{"compound": "SrPdAuSi2", "space_group": "I-4m2, tetragonal", "system": "under uniaxial strain of +1.2% in the [110] direction", "method": "r2SCAN", "remark": "without LO-TO splitting", "highest phonon wavenumber at q = 0 (without LO–TO splitting) [cm⁻¹]": 340}
{"compound": "MgNb2O6", "space_group": "C2/m", "system": "on the lattice of MgV2O6", "expt.": "MgNb2O6 (Pbcn): highest zone-centre phonon = 906.8 cm⁻¹ (powder, doped, Raman)", "method": "PBEsol", "remark": "without LO-TO splitting", "highest phonon wavenumber at q = 0 (without LO–TO splitting) [cm⁻¹]": 935}
{"compound": "TiTaHfAl5", "space_group": "P4/mmm, tetragonal", "method": "PET-OMat-S (machine-learned potential)", "remark": "without LO-TO splitting", "highest phonon wavenumber at q = 0 (without LO–TO splitting) [cm⁻¹]": 305}
{"compound": "LuMoO4Br", "space_group": "P-1", "method": "PBEsol", "remark": "without LO-TO splitting", "highest phonon wavenumber at q = 0 (without LO–TO splitting) [cm⁻¹]": 944}
{"compound": "RbH", "space_group": "Pm-3m", "method": "SevenNet-l3i5+D3(BJ) (machine-learned potential)", "remark": "without LO-TO splitting", "highest phonon wavenumber at q = 0 (without LO–TO splitting) [cm⁻¹]": 336}
{"compound": "TiSe", "space_group": "P63/mmc, hexagonal", "system": "under uniaxial strain of -0.5% in the [0001] direction", "method": "PET-OMAD-S (machine-learned potential)", "remark": "without LO-TO splitting", "highest phonon wavenumber at q = 0 (without LO–TO splitting) [cm⁻¹]": 285}
{"compound": "LaNi2Ga", "space_group": "R-3m, rhombohedral", "method": "MACE-MPA-0 (machine-learned potential)", "remark": "without LO-TO splitting", "highest phonon wavenumber at q = 0 (without LO–TO splitting) [cm⁻¹]": 223}
{"compound": "Ga2AlN2As", "space_group": "Cm", "method": "PET-OMAD-S (machine-learned potential)", "remark": "without LO-TO splitting", "highest phonon wavenumber at q = 0 (without LO–TO splitting) [cm⁻¹]": 635}
{"compound": "PtSi4C4Sn", "space_group": "P3m1, trigonal", "system": "under biaxial strain of +1.5% in the (11-20) plane, other dimensions fixed", "method": "PBEsol", "remark": "without LO-TO splitting", "highest phonon wavenumber at q = 0 (without LO–TO splitting) [cm⁻¹]": 855}
{"compound": "GaAsO3", "space_group": "R3m, rhombohedral", "method": "PET-MAD-S 1.6 (machine-learned potential)", "remark": "without LO-TO splitting", "highest phonon wavenumber at q = 0 (without LO–TO splitting) [cm⁻¹]": 768}
{"compound": "BaNiSn3", "space_group": "I4mm, tetragonal", "system": "+2% isotropic strain within the (001) plane", "method": "r2SCAN", "remark": "without LO-TO splitting", "highest phonon wavenumber at q = 0 (without LO–TO splitting) [cm⁻¹]": 188}
{"compound": "V2AlC", "space_group": "R-3m, rhombohedral", "method": "HSE06", "remark": "without LO-TO splitting", "highest phonon wavenumber at q = 0 (without LO–TO splitting) [cm⁻¹]": 732}
{"compound": "1T-HfSe2", "system": "under uniaxial strain of -0.8% in the [1-100] direction", "method": "HSE06+D3", "remark": "without LO-TO splitting", "highest phonon wavenumber at q = 0 (without LO–TO splitting) [cm⁻¹]": 230}
{"compound": "TiCo3Zn2", "space_group": "P4/mmm, tetragonal", "method": "r2SCAN", "remark": "without LO-TO splitting", "highest phonon wavenumber at q = 0 (without LO–TO splitting) [cm⁻¹]": 309}
{"compound": "Ga2AlP2As", "space_group": "Imm2, orthorhombic", "method": "PET-OMat-S (machine-learned potential)", "remark": "without LO-TO splitting", "highest phonon wavenumber at q = 0 (without LO–TO splitting) [cm⁻¹]": 417}
{"compound": "ferroselite (FeSe2)", "method": "PET-OMAD-S (machine-learned potential)", "remark": "without LO-TO splitting", "highest phonon wavenumber at q = 0 (without LO–TO splitting) [cm⁻¹]": 304}
{"compound": "VZn3", "space_group": "Pm-3m, cubic", "method": "PBEsol", "remark": "without LO-TO splitting", "highest phonon wavenumber at q = 0 (without LO–TO splitting) [cm⁻¹]": 277}
{"compound": "W3Ta2C5", "space_group": "P-6m2, hexagonal", "method": "PBEsol", "remark": "without LO-TO splitting", "highest phonon wavenumber at q = 0 (without LO–TO splitting) [cm⁻¹]": 734}
{"compound": "TiRh2NiB", "space_group": "P4/mmm, tetragonal", "method": "HSE06", "remark": "without LO-TO splitting", "highest phonon wavenumber at q = 0 (without LO–TO splitting) [cm⁻¹]": 620}
{"compound": "Ti2LiAl3", "space_group": "Cmmm", "method": "PET-OMat-S (machine-learned potential)", "remark": "without LO-TO splitting", "highest phonon wavenumber at q = 0 (without LO–TO splitting) [cm⁻¹]": 424}
{"compound": "NbPd2P2", "space_group": "P-3m1, trigonal", "method": "PET-OMat-S (machine-learned potential)", "remark": "without LO-TO splitting", "highest phonon wavenumber at q = 0 (without LO–TO splitting) [cm⁻¹]": 324}
{"compound": "Zr5Pt3", "space_group": "P-4m2, tetragonal", "method": "HSE06", "remark": "without LO-TO splitting", "highest phonon wavenumber at q = 0 (without LO–TO splitting) [cm⁻¹]": 288}
{"compound": "Zn3BiClI2", "space_group": "Pm", "method": "r2SCAN", "remark": "without LO-TO splitting", "highest phonon wavenumber at q = 0 (without LO–TO splitting) [cm⁻¹]": 215}
{"compound": "MoCoRh5Pb", "space_group": "Pmmm", "system": "on the lattice of MoCoRh5Ga", "method": "PET-OMat-S (machine-learned potential)", "remark": "without LO-TO splitting", "highest phonon wavenumber at q = 0 (without LO–TO splitting) [cm⁻¹]": 271}